First-principles data

hybrid DFT (HSE06) run on gallium bismuth arsenide Ga8BiAs7 in F-43m, #216 finished: calculated bandgap energy = 0.65 eV
DFT (r2SCAN) run on CuHgSI in Pna2_1, #33 finished: calculated bandgap energy = 0.91 eV
DFT (r2SCAN) run on Ca2Ag2Zn intermetallic in Immm, #71 finished: calculated bandgap energy = 0.00 eV
r²SCAN+rVV10 run on BaPd3Sn intermetallic in Imma, #74 finished: calculated bandgap energy = 0.00 eV
r²SCAN+rVV10 run on Cu2HgSiTe4 in P-42m, #111 finished: calculated bandgap energy = 0.00 eV
rev-vdW-DF2 run on palladium indium selenide Pd5InSe2 in I4/mmm, #139 finished: calculated bandgap energy = 0.00 eV
HSE06+D3 run on CuBeGaSe3 in C2221 finished: calculated bandgap energy = 2.35 eV
hybrid DFT (HSE06) run on zinc aluminum telluride ZnAl2Te4 in I-42m, #121 finished: calculated bandgap energy = 2.20 eV
hybrid DFT (HSE06) run on calcium gold phosphide CaAu2P4 in Fddd, #70 finished: calculated bandgap energy = 0.36 eV
r²SCAN+rVV10 run on europium copper phosphide EuCu4P3 in P4/mmm, #123 finished: calculated bandgap energy = 0.00 eV
DFT (r2SCAN) run on ZnSnAsP in I2_12_12_1, #24 finished: calculated bandgap energy = 0.76 eV
hybrid DFT (HSE06) run on barium gallium selenide Ba5Ga4Se10 in Fmm2, #42 finished: calculated bandgap energy = 2.84 eV
DD-r²SCANH with spin-orbit coupling run on wolframite-type MgMoO4 finished: calculated bandgap energy = 4.74 eV; vs observed: MgMoO4 (C2/m): optical gap 4.97 eV (the energy at which the edge's Urbach tails converge, from 100 to 500 K, by optical absorption, on a single crystal)
r²SCAN+U run on BaCo2(PO4)2 in P-3 finished: calculated bandgap energy = 4.01 eV
hybrid DFT (HSE06) run on Ca5MnO6 in C2/m finished: calculated bandgap energy = 4.40 eV
hybrid DFT (HSE06) run on Cu2GeTeS2 in Imm2 finished: calculated bandgap energy = 1.00 eV
hybrid DFT (HSE06) run on Cu3SbS3 in P212121 finished: calculated bandgap energy = 1.99 eV; vs observed: Cu3SbS3 (phase not stated): band gap 1.83 eV (approximate value)
DFT (r2SCAN) run on Hf4Co2In3Ga2 intermetallic in P2/m, #10 finished: calculated bandgap energy = 0.00 eV
hybrid DFT (HSE06) run on potassium cadmium arsenide KCdAs in P4/nmm, #129 finished: calculated bandgap energy = 0.84 eV
DFT (r2SCAN) run on FeCo6In3 in P21/m finished: calculated bandgap energy = 0.00 eV
revTPSS run on Dy2Co2Ga intermetallic in Immm, #71 (remark: 4f levels left out) finished: calculated bandgap energy = 0.00 eV
DD-r²SCANH with spin-orbit coupling run on cubic ZrMo2O8 in P2_13, #198 finished: calculated bandgap energy = 6.16 eV
hybrid DFT (HSE06) run on CaYO2(O2) in Cm, #8 finished: calculated bandgap energy = 2.13 eV
hybrid DFT (HSE06) run on GdO(NO2) in Aem2, #39 finished: calculated bandgap energy = 4.04 eV
hybrid DFT (HSE06) run on La2SiO4Se in Pbcm, #57 finished: calculated bandgap energy = 3.75 eV
hybrid DFT (HSE06) run on barium manganese titanium oxide Ba2MnTiO6 in R-3m, #166 finished: calculated bandgap energy = 3.06 eV
hybrid DFT (HSE06) run on Sr17MgCu18P18 in P-3m1 finished: calculated bandgap energy = 0.53 eV
an optimally tuned hybrid with spin-orbit coupling run on alpha-BaCu2Se2 finished: calculated bandgap energy = 2.03 eV; vs observed: band gap 1.63 eV (diffuse reflectance)
HSE06 with spin-orbit coupling run on K2In7Bi intermetallic in P-4m2, #115 finished: calculated bandgap energy = 0.00 eV
hybrid DFT (HSE06) run on monoclinic Tm2(CN2)3 (remark: 4f levels left out) finished: calculated bandgap energy = 3.58 eV
DFT (r2SCAN) run on Ca3Pt2 intermetallic in R-3, #148 finished: calculated bandgap energy = 0.00 eV
hybrid DFT (HSE06) run on K2Ge2Si2O7 in P-3m1, #164 finished: calculated bandgap energy = 4.50 eV